DFT results

r2SCAN+SOC gives CuInTe2 in I-42d (-3% uniaxial strain along [100]) an E(ε) − E(0) of 3.065 meV per atom and a uniaxial stress (tension positive) of -1.040 GPa.
HSEsol gives IrB (iridium boride) in P4/nmm, #129 a density of states N(E) averaged over approximately EF ± 0.2 eV of 0.227 states/eV per atom and a mean Fermi velocity ⟨vF⟩ of 7.032 10⁵ m/s.
optPBE-vdW predicts that Ti3C in Cmmm has a density of states N(E) averaged over approximately EF ± 0.2 eV of 0.782 states/eV per atom and a mean Fermi velocity ⟨vF⟩ of 2.598 10⁵ m/s.
HSE06+D3 predicts that rhombohedral Se in R-3 (at 6 GPa) has a lowest optical phonon frequency at Γ (imaginary shown as negative) of 99.37 cm^-1.
PET-MAD-S 1.6 (machine-learned potential) gives Cu2InBTe4 in I-4, #82 a bulk modulus B0 of 57 GPa.
LDA predicts that CuGaSn in P4/nmm has a density of states N(E) averaged over approximately EF ± 0.2 eV of 0.355 states/eV per atom.
PBEsol gives HgPbSSe in P6_3mc, #186 (remark: doubtful) an average ε∞ of 9.729 and a directionally averaged long-wavelength refractive index of 3.119.
PBEsol predicts that GeTiO4 in Cmmm (remark: without LO-TO splitting) has a top zone-centre optical mode of 799 cm^-1.
LDA predicts that NaIrSe2 (sodium iridium selenide) in P-3m1, #164 (remark: without LO-TO splitting) has a top zone-centre optical mode of 231 cm^-1.
r2SCAN+rVV10 predicts that Ta2Pd in I4/mcm has a formation enthalpy of -0.09 eV/atom.
LDA predicts that TiSi3C4 in P3m1, #156 has a conduction-band effective mass of 1.02 m_e.
DD-r2SCANH predicts that Cs2Rb2BeAsP in R3m (+1.5% biaxial strain in the (0001) plane) has a calculated smallest valence-to-conduction band gap at the same k-point of 2.270 eV.
r²SCAN predicts that CdP2 (cadmium phosphide) in Pna2_1, #33 (uniaxially strained by -0.5% along [010]) has an E(ε) − E(0) of 0.109 meV per atom and a uniaxial stress (tension positive) of -0.304 GPa.
HSE06 predicts that Ga2GeSe in I-42d, #122 (at 2 GPa) (remark: without LO-TO splitting) has a top zone-centre optical mode of 307 cm^-1.
AM05 gives Fe2P-type Pd2Ge (+2% (0001) biaxial strain) a density of states N(E) averaged over approximately EF ± 0.2 eV of 0.247 states/eV per atom.
PBEsol gives TaIrGe (tantalum iridium germanide) in P-6m2, #187 a ρab (phonon-limited, 300 K) of 18.81 uOhm cm, a c-axis electron-phonon resistivity at room temperature of 21.23 uOhm cm, a λep of 0.255 and an electronic MFP λe (T = 300 K) of 12.24 nm.
PBEsol predicts that In2Y6Ga3Si (indium yttrium gallium silicide) in I4mm, #107 has a bulk modulus B0 of 67 GPa.
PBEsol predicts that BaRh2GeP in I4mm, #107 has a lowest optical phonon frequency at Γ (imaginary shown as negative) of 82.60 cm^-1, a ρab (phonon-limited, 300 K) of 29.58 uOhm cm, a c-axis electron-phonon resistivity at room temperature of 50.18 uOhm cm, a λep of 0.380 and an electronic MFP λe (T = 300 K) of 5.969 nm.
BEEF-vdW gives PtNiGe (platinum nickel germanide) in P4/nmm, #129 a density of states N(E) averaged over approximately EF ± 0.2 eV of 0.191 states/eV per atom.
PBEsol gives TiNbP2 (titanium niobium phosphide) in P-3m1, #164 an intrinsic resistivity at 300 K of 27.7 uOhm cm.
HSE06 predicts that Ca3SnSe4 (calcium tin selenide) in P4/mmm, #123 (at 1 GPa) has an average volume per atom of 26.1 Å³/atom.
EAM (force field) predicts that WPt2Cu in P4/mmm (-1.5% biaxial strain in the (100) plane) has an E(ε) − E(0) of 6.181 meV per atom and a mean in-plane stress (negative in compression) of -4.516 GPa.
WC gives ordered Mg0.5Zn0.5Cu in P4/mmm, #123 (remark: doubtful: it includes the strain energy of another functional's geometry) a formation enthalpy of -0.07 eV/atom.
rMS-RPBEl predicts that Sc2TiPd3 intermetallic in Cmmm, #65 (remark: doubtful: it includes the strain energy of another functional's geometry) has a formation enthalpy of -0.79 eV/atom.
PBEsol predicts that ordered CoPSe0.75S0.25 in R3, #146 has an average volume per atom of 13.7 Å³/atom.
PET-MAD-S 1.6 (machine-learned potential) predicts that RbNaS in P4/nmm (-0.5% uniaxial strain along [001]) has an average volume per atom of 27.5 Å³/atom. Experiment gives unstrained RbNaS (P4/nmm) a volume of 27.78 Å³/atom (diffraction).
PBEsol gives Zr3C2N in P-3m1 a second-order elastic constant C33 of 469.5 GPa, a second-order elastic constant C44 of 192.4 GPa, a Poisson's ratio (Voigt–Reuss–Hill average) of 0.202, a longitudinal sound speed in the polycrystalline material of 8.414 km/s, a transverse wave speed cT in a polycrystalline solid of 5.144 km/s and a Debye characteristic temperature from elastic data of 729.6 K.
PET-OMAD-S (machine-learned potential) predicts that BePb3Sn2Te6 (beryllium lead tin telluride) in C2/m, #12 has a lowest optical phonon frequency at Γ (imaginary shown as negative) of -250.4 cm^-1.
r2SCAN+rVV10 predicts that W2Si (tungsten silicide) in P-3m1, #164 has a formation enthalpy of 0.21 eV/atom.
AM05 predicts that NaCd2AlS4 (sodium cadmium aluminum sulfide) in I-42m, #121 has a calculated smallest valence-to-conduction band gap at the same k-point of 2.060 eV.
M06-SX gives CuPtNiAl3 intermetallic in P4mm, #99 a density of states N(E) averaged over approximately EF ± 0.2 eV of 0.208 states/eV per atom.
HSE06+D3(BJ) gives TaNbCTe2 in C2/m a density of states N(E) averaged over approximately EF ± 0.2 eV of 0.150 states/eV per atom.